We ran PET-OMat-S+D3(BJ) (machine-learned potential) on monoclinic AlNbO$_4$ and found that its volume per atom is 12.0 A^3/atom.
We ran DFT-PBEsol on Fe2P-type Pd$_2$Si and found that its volume per atom is 13.9 A^3/atom. In experiments on Pd2Si (P-62m), the volume is 13.94 Å³/atom (diffraction).
When SiS2 (Ibam) (at 6 GPa) is calculated with SCAN+rVV10, the volume per atom is 19.7 A^3/atom. Experiment gives SiS2 (I-42d) at ambient pressure a volume of 21.34 Å³/atom (diffraction).
When ZnSc$_2$GeN$_4$ (Pm) is calculated with optB86b-vdW, the electron effective mass is 0.21 m₀.
We ran DFT-HSE06 on NbMo$_3$Pd$_8$ (C2/m) and found that its volume per atom is 14.8 A^3/atom.
When KMnF$_2$Cl$_2$ (P4/mmm) is calculated with HSE03 (remark: without LO-TO splitting), the top zone-centre optical mode is 474 cm⁻¹.
When ZrNi2Cd3 (P6/mmm) is calculated with DFT-HSE06 (remark: without LO-TO splitting), the top zone-centre optical mode is 280 cm⁻¹.
When MgZn$_5$O$_6$ (P$\bar{3}$m1) (ε_[0001] = -0.5%, uniaxial) is calculated with rigid-ion Morse (force field), the E$_{strain}$ is 0.212 meV per atom and the longitudinal stress in uniaxial tension (+) or compression (−) is -1.480 GPa.
We ran SevenNet-0 (machine-learned potential) on Ti$_4$FeZn (P4/mmm) (remark: doubtful: it relaxed to a cell whose proportions differ from the given one's by over 8%) and found that its volume per atom is 15.5 A^3/atom.
We ran DFT-PBEsol on TaZnGa$_2$ (P4/mmm) and found that its θ$_D$^el is 297.4 K.
When L12 MnNi$_3$ (ε_[110] = +2%, uniaxial) is calculated with TPSS, the D(E) averaged from about 0.2 eV below to about 0.2 eV above E$_F$ is 0.830 states/eV per atom, the mean magnitude of the group velocity on the Fermi surface is 3.027 10⁵ m/s, the spin polarisation in the vicinity of the Fermi level is 1.36 % and the largest atomic spin magnetic moment is 3.353 μB. When unstrained MnNi3 (Cu3Au type, ordered, Pm-3m) is measured, the ordered moment is 3.18 μB (for Mn, 298 K, neutron diffraction).
When wolframite InTaO4 (P2/c) (-0.5% biaxial strain in the (001) plane) is calculated with DFT-HSE06, the length of lattice vector a is 4.813 angstrom, the b is 5.769 angstrom, the unit cell dimension c is 5.186 angstrom, the ρ is 8.299 g cm⁻³, the average nearest-neighbour interatomic distance is 1.958 angstrom and the shortest bond length from In to its first coordination sphere is 2.124 angstrom. Experiment gives InTaO4 (P2/c) a = 4.829, b = 5.779, c = 5.159 Å (powder XRD, on the paper's own axes).
We ran DFT-PBEsol on Zr$_4$Si$_4$Se$_3$S (I4mm) and found that its bulk modulus K is 113 GPa.
We ran DFT-r2SCAN on Pd$_3$Cu (P4/mmm) and found that its D(E) averaged from about 0.4 eV below to about 0.4 eV above E$_F$ is 1.320 states/eV per atom and its highest Γ-point phonon frequency of the simulation cell is 231.0 cm⁻¹.
When BaSrGe (F-43m) is calculated with M05-2X, the calculated E$_{gap}$ is 2.19 eV.
We ran DFT-PBEsol on Th$_4$N$_4$BrF$_3$ (I4mm) and found that its electron effective mass is 0.88 m₀.
When ScTaTi$_2$P$_2$ (I4mm) is calculated with PET-MAD-S 1.6 (machine-learned potential), the Hill-averaged shear modulus G$_H$ is 82.50 GPa, the Hill-averaged Young's modulus is 208.2 GPa, the elastic stiffness constant C$_{11}$ is 218.0 GPa, the elastic stiffness constant C$_{12}$ is 119.1 GPa, the elastic stiffness constant C$_{13}$ is 86.56 GPa and the elastic stiffness constant C$_{33}$ is 295.9 GPa.
When Be$_2$Zn$_4$Se$_2$Te$_3$S (Cm) is calculated with DFT-PBEsol, the formation energy per atom is -0.54 eV per atom.
When V$_3$W$_5$ (Im$\bar{3}$m) (in the Ta$_3$W$_5$ lattice) is calculated with DFT-HSE06, the calculated E$_{gap}$ is 0.00 eV.
When Mg$_2$AgGaTe$_4$ (I$\bar{4}$2m) is calculated with DFT-HSE06, the lowest zone-center optical phonon frequency (negative if imaginary) is 41.36 cm⁻¹.
We ran MACE-MPA-0+D3(BJ) (machine-learned potential) on Cd$_2$SnGeP$_4$ (I$\bar{4}$) (biaxial ε$_∥$ = +2.4%, (100) plane) and found that its E$_{strain}$ is 5.583 meV per atom and its average of the two in-plane principal stresses (tension taken as positive) is 1.559 GPa.
We ran PET-OMAD-S (machine-learned potential) on Ga$_2$AlP$_2$N (Cm) and found that its Hill-averaged shear modulus G$_H$ is 55.20 GPa, its Hill-averaged Young's modulus is 140.1 GPa, its Hill-averaged Poisson ratio is 0.269, its theoretical Vickers hardness (H$_v$, empirical model) is 8.336 GPa, its speed of sound (longitudinal, polycrystalline) is 6.596 km s⁻¹ and its isotropic aggregate V$_S$ is 3.708 km s⁻¹.
We ran PET-OMat-S (machine-learned potential) on SrAg$_2$S$_2$ (I4$_1$/amd) (ε_[110] = -1%, uniaxial) and found that its lowest zone-center optical phonon frequency (negative if imaginary) is 23.27 cm⁻¹.
We ran PBE0 on Al6GaP3As4 (R3m) and found that its calculated minimum vertical band gap is 3.240 eV.